Calculated properties

* Os3Al2Ge3 in #118: DFT-HSE06 calculated least direct gap 1.31 eV
* SrSm2Se4 in I-42d: HSEsol (remark: 4f levels left out) calculated least direct gap 2.44 eV, calculated band gap with spin-orbit coupling 2.26 eV
* Bi14O14(TeO3)4Te3 in #42: DFT-HSE06 calculated least direct gap 1.69 eV
* Ag2Zn3ThTe2O12 in I41/acd: DFT-HSE06 calculated least direct gap 2.44 eV
* IrSbAs in #14: DFT-HSE06 calculated least direct gap 1.40 eV
* Al2GeTe in #115: DFT-HSE06 calculated least direct gap 1.80 eV
* TiWO5 in C2/m: DFT-HSE06 calculated least direct gap 3.54 eV
* ZnBe(CN2)2 in #122: r2SCANh calculated least direct gap 4.57 eV, density 2.89 g/cm³, energy above competing phases 28 meV/atom
* AlGeAs in #44: DFT-HSE06 calculated least direct gap 1.99 eV, calculated band gap with spin-orbit coupling 1.25 eV
* MgZnBe2S4 in #82: DFT-HSE06 calculated least direct gap 4.13 eV
* La2ScAlO6 in #14: DFT-HSE06 calculated least direct gap 6.07 eV, calculated band gap with spin-orbit coupling 6.05 eV, density 6.15 g/cm³, energy above competing phases 20 meV/atom
* Mg2(NO3)(OH)3 in #4: DFT-HSE06 calculated least direct gap 5.32 eV
* RbNaSnSbBr in #160: HSE06+D3 calculated least direct gap 1.76 eV, density 4.44 g/cm³
* trigonal Ge2Sb2Te5: DFT-HSE06 calculated least direct gap 0.43 eV [measured: optical gap = 0.5 eV (hexagonal)]
* Pb2SnO6 in #12: DFT-HSE06 calculated least direct gap 1.58 eV
* SiO2 in #71: DFT-HSE06 calculated least direct gap 7.24 eV [measured: SiO2 (P42/mnm): optical gap = 8.75 eV (single crystal, 290 K, optical absorption threshold)]